Calculated properties

rutile iridium(IV) oxide
functional: DFT (r2SCAN)
lattice parameter a: 4.488 Å
c lattice constant: 3.161 Å
expt.: a = 4.49, c = 3.14 Å (rutile)

Nb1 Se4 W1 in Cm, free-standing 2D crystal, 1L
functional: PBE+D3(BJ)
DOS near EF (about ±0.2 eV): 0.590 states/eV per atom

Al5 Ga3 P8 in P3m1, O_P (next to 2 Al and 2 Ga), 1 in every 16 substituted
functional: HSE03
calculated widest DOS gap near the Fermi level EF: 0.568 eV
calculated energy separation between the highest filled and lowest empty states: 0.000 eV

Ge1 Si1 W1 (100) surface in I4mm, t_film = 8.2 Å
functional: DFT (LDA)
WF: 5.08 eV

Ge1 N8 Si5 in R-3m, Vac_Si^0 (4-fold site), 28-atom supercell, referenced to the pure elements
functional: RPBE
remark: doubtful: it includes the strain energy of another functional's geometry
defect formation enthalpy ΔHf: 9.35 eV

C49-titanium disilicide (001) surface, t_film = 9.0 Å
functional: DFT (LDA)
DOS near EF (about ±0.2 eV): 0.365 states/eV per atom

Hf4Tl2Sn in Cmmm
functional: PET-OMat-S (machine-learned potential)
bulk modulus B: 102 GPa

Ge1 Si2 Sn1 in P4/mmm
functional: DFT-PBE
cell volume per atom: 20.5 Å3/atom

orthorhombic silver indium disulfide (010) surface, t_film = 12.3 Å
functional: HSE06@PBE
E_vac − E_VBM: 6.59 eV

wurtzite cadmium monosulfide in P6_3mc
functional: HSE06@PBE
calculated widest DOS gap near the Fermi level EF: 2.200 eV
calculated energy separation between the highest filled and lowest empty states: 2.200 eV
expt.: band gap 2.42 eV (wurtzite, at Γ)

Fe1 Ge2 La1 Mn1 (100) surface in I-4m2, t_film = 6.2 Å
functional: DFT-PBE
mean distance to the closest neighbouring atom: 2.516 Å
slab thickness between the outermost nuclei: 4.220 Å
separation of the closest pair of atoms: 2.314 Å

Bi1 Li2 Nb1 O6 in R3
functional: MACE-MPA-0 (machine-learned potential)
cell volume per atom: 11.7 Å3/atom

B2 C2 Y1 in P4/mbm
functional: DFT (r2SCAN)
DOS near EF (about ±0.4 eV): 0.167 states/eV per atom

indium tribromide in C2/m, free-standing 2D crystal, thickness of 2 layers
functional: PET-MAD-S 1.6+D3(BJ) (machine-learned potential)
energy of cleavage: 0.22 J m⁻²

C2 Ge5 Si1 in P3m1, As_Ge (next to 3 Ge and 1 Si), 1 in every 20 substituted
functional: r2SCAN+rVV10
DOS near EF (about ±0.4 eV): 0.152 states/eV per atom

silver(I) nitrite in Imm2, free-standing 2D crystal, thickness of 3 layers
functional: rev-vdW-DF2
electron affinity (EA): 6.04 eV

indium metal (110) surface in I4/mmm, t_film = 21.9 Å
functional: DFT-PBEsol
WF: 4.03 eV
expt.: In (I4/mmm): work function 4 eV

rubidium(I) oxide (10-11) surface in R-3m, t_film = 10.9 Å
functional: DFT-PBEsol
remark: doubtful: it includes the strain energy of another functional's geometry
surface energy: 0.21 J m⁻²

double perovskite Ba2ZnMoO6 (110) surface, t_film = 11.6 Å
functional: DFT-PBE
calculated band gap: 1.96 eV

Mo3 W1 (0001) surface in R-3m, t_film = 3.6 Å
functional: MACE-MPA-0 (machine-learned potential)
surface energy: 3.09 J m⁻²

tetragonal copper cadmium germanium selenide, Ge_Cd^0, 32-atom supercell, referenced to the pure elements
functional: DFT (r2SCAN)
defect formation enthalpy ΔHf: 1.93 eV

Pb1 Se5 Sn4 in I4/mmm
functional: DFT (LDA)
VRH shear modulus G: 34.68 GPa
Hill Young's modulus EH: 87.19 GPa
single-crystal elastic constant C11: 104.2 GPa
single-crystal elastic constant C12: 63.67 GPa
single-crystal elastic constant C13: 11.77 GPa
single-crystal elastic constant C33: 155.7 GPa

K6Cl5Br in C2/m, S substituting for Cl (site 1 of 3), 20% S
functional: DFT-PBEsol
net μ_spin per cell: 1 μB

TiS2 in P-3m1, sheet, 5 layers
functional: LDA (VWN)
calculated band gap: 0.00 eV
expt.: TiS2 (P-3m1): band gap 1.0 eV (film, 1 layer, ARPES)

Al1 In1 Lu1 O6 Sc1 in R3, In_Al^0, 40-atom supercell, referenced to the pure elements
functional: DFT-PBEsol
defect formation enthalpy ΔHf: 3.95 eV

Ge1 Mg2 N4 Si1 in Pc
functional: HSE06@PBE
calculated band gap: 4.65 eV

In5PAs4 in I-4m2, (100) surface, 6.4 Å film
functional: DFT-PBEsol
calculated band gap: 0.36 eV

4H-zinc monosulfide (10-10) surface, t_film = 6.7 Å
functional: DFT-PBE
electron affinity (EA): 3.81 eV
expt.: ZnS (zincblende, F-43m): electron affinity 3.9 eV

ferroelectric LiTaO3 in R3c
functional: DFT-PBEsol
E_form: -2.78 eV atom⁻¹
expt.: formation enthalpy -1419.2 kJ/mol (hexagonal, 298 K)

Cr1 N3 Sr3 (0001) surface in P6_3/m, t_film = 5.3 Å
functional: DFT-PBEsol
remark: doubtful
E_vac − E_VBM: 2.22 eV

tetragonal zirconium trialuminide
functional: rev-vdW-DF2
DOS near EF (about ±0.4 eV): 0.272 states/eV per atom

Ga4 S1 Se3 in P3m1, Ga_Se^0 (site 1 of 3), 32-atom supercell, referenced to the pure elements
functional: LAK
remark: doubtful: it includes the strain energy of another functional's geometry
defect formation enthalpy ΔHf: 3.25 eV